PBE predicts that a two-dimensional structure of VTeSe (parallel-stacked bilayer with Se in the hollow position) has a net spin moment of 0.29 μB/atom.

PBEsol+SOC predicts that TiSi<sub>2</sub>C<sub>3</sub> (space group P6<sub>3</sub>mc, No. 186) has an orientationally averaged effective hole mass (harmonic average) of 0.791 m_0.

optB88-vdW predicts that MnP-type PtGe (space group Pnma, No. 62) has a density of states within about 0.4 eV of the Fermi energy of 0.301 states/eV per atom.

PBE gives MnP-type PdGe (space group Pnma, No. 62) a heat of formation of -0.45 eV atom⁻¹.

PBEsol predicts that MnCoPt<sub>2</sub>Pd<sub>2</sub>Ni<sub>2</sub> (space group Pmmm, No. 47) (superlattice with 2/2 periodicity) has a heat of formation of -0.10 eV atom⁻¹.

PBEsol gives Ag<sub>2</sub>GaAlSe<sub>4</sub> (space group I-4, No. 82) an electron effective mass of 0.09 m_0.

HSEsol gives double perovskite Ba2MnWO6 a theoretical band gap E<sub>g</sub> of 2.14 eV.

r2SCAN gives HfSnGeSiO<sub>8</sub> (space group Cmm2, No. 35) (superlattice with 1/1 periodicity) a V/N of 10.4 Å^3/atom.

PBE+D4 predicts that Ba<sub>6</sub>PNBi<sub>2</sub> (space group P-3m1, No. 164) (superlattice with 1/1 periodicity) has an orientationally averaged effective hole mass (harmonic average) of 0.097 m_0.

PBEsol predicts that CsRbCu<sub>2</sub>S<sub>4</sub> (space group C2/m, No. 12) (superlattice with 2/2 periodicity) has an electron effective mass of 0.85 m_0.

PBEsol gives LaCeBr<sub>6</sub> (space group P-6, No. 174) (remark: doubtful: it includes the strain energy of another functional's geometry) a heat of formation of -2.08 eV atom⁻¹.

r2SCAN gives Sn<sub>2</sub>TeSe (space group P4/mmm, No. 123) (remark: doubtful: it includes the strain energy of another functional's geometry) a heat of formation of -0.31 eV atom⁻¹.

PBE gives Mg<sub>3</sub>In<sub>3</sub>Si<sub>2</sub> (space group Pm, No. 6) a density of states within about 0.4 eV of the Fermi energy of 0.369 states/eV per atom.

LAK gives BaSrZrTiO<sub>6</sub> (space group Pmm2, No. 25) (superlattice with 2/2 periodicity) an electron effective mass of 2.25 m_0.

PBE+D3(BJ) gives a two-dimensional structure of NbS<sub>2</sub> (bilayer, 180° twist, S on top of S) a work function φ of 6.07 eV.

GLLB-SC gives AlGaN<sub>2</sub> (space group P-6m2, No. 187) (superlattice with 1/1 periodicity) an orientationally averaged effective hole mass (harmonic average) of 0.604 m_0.

PBEsol gives TiVCo4Sn2 (space group P4/nmm) (2 + 2 superlattice) a net spin moment of 0.61 μB/atom.

PBE predicts that Co<sub>2</sub>AuZn (space group C2/m, No. 12) has a net spin moment of 0.77 μB/atom.

Experiment gives Ca (Fm-3m) a = 5.56 Å (α, fcc, 298 K) and a density of 1550 kg/m³ (α fcc, 298 K). PBEsol predicts that fcc Ca has a lattice parameter a of 5.455 Å, a density of 1.640 g cm⁻³, an average nearest-neighbour interatomic distance of 3.857 Å and a mean nearest-neighbour (NN) distance of calcium for a coordination number of 12 of 3.857 Å.

PBE predicts that Sc<sub>4</sub>AlInN<sub>6</sub> (space group Pmmm, No. 47) (superlattice with 1/1 periodicity) has a heat of formation of -1.33 eV atom⁻¹.

PBE predicts that TaTiCN (space group P3m1, No. 156) has a lattice parameter a of 3.061 Å, a cell parameter along the c axis of 5.397 Å, a density of 9.664 g cm⁻³, an average nearest-neighbour interatomic distance of 2.211 Å and a mean nearest-neighbour (NN) distance of titanium for a coordination number of 6 of 2.206 Å.

PBEsol predicts that Ag<sub>2</sub>AlGaTe<sub>4</sub> (space group P3m1, No. 156) (superlattice with 1/1 periodicity) has a V/N of 30.3 Å^3/atom.

PBEsol predicts that a sheet of IrO2 (two layers, turned 180°, O over a deeper O) has a work function φ of 6.37 eV.

LDA gives a two-dimensional structure of TaS<sub>2</sub> a work function φ of 6.17 eV.

PBE+rVV10L gives AlPS2Se2 (space group P-4) a theoretical band gap E<sub>g</sub> of 1.61 eV.

When TiO2 (P42/mnm) is measured, the volume is 10.38 Å³/atom (diffraction). PBE+D3(BJ)-ATM gives rutile TiO<sub>2</sub> (space group P4<sub>2</sub>/mnm, No. 136) a V/N of 10.5 Å^3/atom.

LDA gives a sheet of Ge2Sb2S5 (two layers, turned 180°, S over S) a theoretical min. direct gap of 0.654 eV.

rev-vdW-DF2 gives HfZrTa<sub>2</sub>Se<sub>8</sub> (space group P2/m, No. 10) a heat of formation of -1.05 eV atom⁻¹.

In experiments on CsHgF3 (Pm-3m), the volume is 19.09 Å³/atom (diffraction). PBEsol predicts that cubic perovskite CsHgF<sub>3</sub> has a V/N of 19.5 Å^3/atom.

MS2 predicts that NbWGeSi3 (space group Cm) (remark: doubtful: it includes the strain energy of another functional's geometry) has a heat of formation of -0.26 eV atom⁻¹.

PBE predicts that zinc-blende AlP (space group F-43m, No. 216) has a G<sub>VRH</sub> of 47.12 GPa, a VRH Young's modulus of 118.8 GPa, a single-crystal elastic constant C11 of 125.7 GPa, a single-crystal elastic constant C12 of 61.27 GPa, a single-crystal elastic constant C44 of 60.82 GPa and a Hill-averaged Poisson ratio of 0.261.

PBEsol gives AuAgSn<sub>2</sub> (space group Pmma, No. 51) a density of states within about 0.4 eV of the Fermi energy of 0.354 states/eV per atom.